First-principles data

formula	symmetry	case	measured	theory	remark	result
AsNbSe4	-	sheet	-	r²SCAN	doubtful	electron affinity χ 5.29 eV
ScHO2	Cmc21, orthorhombic	-	-	rev-vdW-DF2	-	theoretical Eg^dir 4.397 eV
ordered AlP0.5As0.25Sb0.25	Cm, monoclinic	-	-	GFN1-xTB (tight binding)	-	isotropic shear modulus μ (Hill approximation) 27.99 GPa; VRH Young's modulus 74.08 GPa; ν_VRH 0.324; estimated Vickers hardness (empirical correlation) 4.226 GPa; vL (polycrystal) 5.591 km/s; shear sound speed (polycrystalline) 2.856 km/s
Bi3AlN4	P-43m, cubic	-	-	revPBE	-	formation energy per atom 0.50 eV per atom
CsTlCl3	Fm-3m, cubic	uniaxially strained by +2% along [111], zero transverse strain	-	PET-OMAD-S (machine-learned potential)	-	elastic strain energy 0.787 meV atom⁻¹; uniaxial stress (+ tensile, − compressive) 0.311 GPa
MgSnS2	P4mm, tetragonal	-	-	rev-vdW-DF2	-	hole effective mass mh* harmonically averaged over directions 0.730 mₑ
CuTlC2O6	R-3, rhombohedral	-	-	MACE-MPA-0 (machine-learned potential)	-	softest optical mode frequency at q = 0 (negative if unstable) 95.99 cm-1
W3Mo4	R3m, rhombohedral	uniaxial [0001] strain of +0.75%	-	EAM (force field)	-	elastic strain energy 0.925 meV atom⁻¹; uniaxial stress (+ tensile, − compressive) 2.476 GPa
GaAlNAs	Pmm2, orthorhombic	uniaxial [100] strain of +1.5%	-	GGA-PBE	-	volume 16.7 Å3/atom
CaTi2O4	Cmcm, orthorhombic	uniaxial [010] strain of -1.6%	-	GGA-PBE	-	near-Fermi-level density of states (DOS, window half-width ≈ 0.4 eV) 0.412 states/eV per atom; elastic strain energy 1.876 meV atom⁻¹; uniaxial stress (+ tensile, − compressive) -3.352 GPa
ordered Hf0.5Zr0.5S2	P-3m1, trigonal	(0001) biaxial strain, ε = +3%	-	PBE+D3(BJ)	doubtful	total (electronic + ionic) dielectric constant 34.9
InGaN2	P3m1	+2.4% uniaxial strain along [0001]	-	PET-OMAD-S+D3(BJ) (machine-learned potential)	-	volume 13.3 Å3/atom
Ni6CSi2	P-62m	-	-	rSCAN	-	near-Fermi-level density of states (DOS, window half-width ≈ 0.2 eV) 0.273 states/eV per atom
tetragonal CsO2	I4/mmm	-1.2% biaxial strain in the (001) plane	unstrained CsO2 (I4/mmm): volume = 24.55 Å³/atom (diffraction)	GGA-PBEsol	-	volume 21.8 Å3/atom
Lu2CoIn3	P63/mmc, hexagonal	AFM, alternating (0001) planes	-	GGA-PBE	-	magnetic moment 0.00 Bohr magnetons per atom
Suzuki phase Li6MgF8	-	(110) biaxial strain, ε = +2%	-	GGA-PBEsol	-	theoretical bandgap energy 8.13 eV